How well do first-principles methods describe Ba2Cu5F14 (C2/c)?

Volume. Calculations give 13.16 Å³/atom with r2SCAN+U and 13.19 Å³/atom with r²SCAN. Experiment gives 13.23 Å³/atom (diffraction).